Computed values

Within HSEsol, tetragonal Hf2BiRbO6 (space group P4mm) is found to have a theoretical bandgap of 4.8 eV.
Within r2SCAN+U, orthorhombic U4K3O13 (space group Cmcm) is found to have a theoretical bandgap of 0.9 eV.
monoclinic Ba2SiS4 (space group P21/m) was studied in HSE06, where its theoretical bandgap equals 4.1 eV.
Experiment gives InAs0.50Sb0.50 (alloy, zinc blende, F-43m) a band gap of 0.11 eV (film, 5 K, magneto-infrared transmission). Within HSE06, In2SbAs (space group P-4m2) is found to have a theoretical bandgap of 0.1 eV.
Within HSE06, CsNa2Bi (space group Fm-3m) is found to have a theoretical bandgap of 0.6 eV.
Within PBE, monoclinic SmCsGeS4 (space group P21) (remark: 4f levels left out) is found to have a theoretical bandgap of 2.5 eV.
Within HSE06, monoclinic Pt3BrCl5 (space group C2) is found to have a theoretical bandgap of 2.1 eV.
KInBr2 (space group P4/mmm) was studied in HSE06, where its theoretical bandgap equals 2.1 eV.
RbTi2HTe2 (space group P4/mmm) was studied in r2SCAN+rVV10, where its theoretical bandgap equals 0.0 eV.
LiRaF3 (space group Pm-3m) was studied in r2SCAN0, where its theoretical bandgap equals 10.4 eV.
Within GW (G0W0@r2SCAN), Ba2B6O11 (space group Fdd2) (start: r²SCAN) is found to have a theoretical bandgap of 8.7 eV.
orthorhombic SnCsBr3 (space group Pna21) was studied in r2SCAN+rVV10, where its theoretical bandgap equals 0.9 eV.
Within HSE06, K2CuNbS4 (space group Fddd) is found to have a theoretical bandgap of 3.0 eV.
rock-salt BaTe (space group Fm-3m) was studied in r2SCANh, where its theoretical bandgap equals 2.5 eV.
As measured, CsBa2Nb3O10 (P4/mmm) has an optical gap of 3.25 eV (with about 10% of Ba₃Nb₅O₁₅ in the sample, at an unstated temperature, by diffuse reflectance, on a powder). CsBa2Nb3O10 (space group P4/mmm) was studied in evGW0, where its theoretical bandgap equals 3.3 eV.
Within r2SCANh, Li15Sb2As3 (space group C2/m) is found to have a theoretical bandgap of 1.7 eV.
hexagonal CoFe3GdB (space group P6/mmm) was studied in r2SCAN, where its theoretical bandgap equals 0.0 eV.
monoclinic SrBr2 (space group C2/m) was studied in HSE06, where its theoretical bandgap equals 5.4 eV.
Within PBE, V8AlSn (space group R-3m) is found to have a theoretical bandgap of 0.0 eV.
Within HSE06, CdGaAlTe4 (space group I-4) is found to have a theoretical bandgap of 2.0 eV.
Within HSE06, rhombohedral WCr3O6 (space group R3) is found to have a theoretical bandgap of 1.8 eV.
monoclinic PbBa4Ra4Ge3 (space group Pm) was studied in HSE06, where its theoretical bandgap equals 0.2 eV.
Within HSE06, Cs3Sc3Mo2S10 (space group C2/m) is found to have a theoretical bandgap of 0.0 eV.
tetragonal InCuBaP2 (space group I-4m2) was studied in HSE06, where its theoretical bandgap equals 0.7 eV.
Within GW (G0W0@r2SCAN), AuS2I (space group C2/m) (start: r²SCAN) is found to have a theoretical bandgap of 1.0 eV.
orthorhombic ordered Hf0.75Ti0.25O2 (space group Fmm2) was studied in r2SCANh, where its theoretical bandgap equals 4.8 eV.
hexagonal Be2OF2 (space group P-6m2) was studied in HSE06, where its theoretical bandgap equals 9.8 eV.
tetragonal BiCa2 (space group I4/mmm) was studied in HSE06, where its theoretical bandgap equals 0.5 eV.
Within HSE06, Pb2RuI6 (space group P21/c) is found to have a theoretical bandgap of 2.2 eV.
Within r2SCAN, tetragonal PdRb3H3 (space group P4/mbm) is found to have a theoretical bandgap of 2.0 eV.
tetragonal Hf2LuNaO4F4 (space group I-42m) was studied in r2SCAN, where its theoretical bandgap equals 5.5 eV.
Within HSE06, CsHgGaSn (space group Pnma) is found to have a theoretical bandgap of 0.0 eV.